DFT results

Al$_2$Ca$_4$O$_{11}$Si$_2$ in #5, compare: mixture; PBEsol against the same mixture relaxed again; PBEsol decomposition energy ΔE$_{decomp}$ (compound minus competing-phase mixture): 21 meV atom⁻¹
MgBe2Te3 in Cc; G₀W₀@r²SCAN (with r²SCAN's spin-orbit coupling added); theoretical lowest direct energy gap at the G0W0 level including spin–orbit interaction: 3.65 eV; lowest direct bandgap relative to the fundamental bandgap (one-shot GW with spin-orbit interaction): 0.55 eV
CoGe$_4$Mn$_3$Pr$_2$ in #115; r2SCAN; density: 7.12 g cm⁻³; energy relative to competing phases: 5 meV atom⁻¹; DOS at E$_F$: 0.31 per eV per atom
Li$_2$O in #225; r²SCAN+rVV10; volume: 7.9 Å³ per atom [experiment: volume 8.26 Å³/atom (diffraction)]
La$_4$Ni$_3$Pb$_4$ in #146; PBEsol+DMFT at 600 K with a fixed double counting; minimum of the magnetic-ion character at the VBM and at the CBM (DMFT, 0 if gapless or if the gap is set by a wide band): 0.00 %
Ag$_2$Al$_2$SeTe$_3$ in #5; r2SCAN; volume: 29.1 Å³ per atom
Ni5Si2 in Cccm; r2SCAN; bulk modulus B$_0$: 220 GPa
LaMgO$_6$SrTa in #7; HSE06; theoretical electronic band gap: 5.83 eV
CaCrLaO$_6$Ti in #7; derived from the RPA on the spins' coupling (on r²SCAN+U's orbitals); E$_{FM}$ − E$_{AFM}$ for the lowest antiparallel configuration (RPA): 8.4 meV per magnetic atom
wurtzite BP in #186; AFQMC on cohesion (against r²SCAN); AFQMC correction to the cohesive energy: -0.01 eV per atom
As$_4$MgNi$_6$ in #187; r2SCAN; heat of formation: -0.31 eV per atom
CrN$_3$Zn$_2$ in #36; r2SCAN; volume: 11.3 Å³ per atom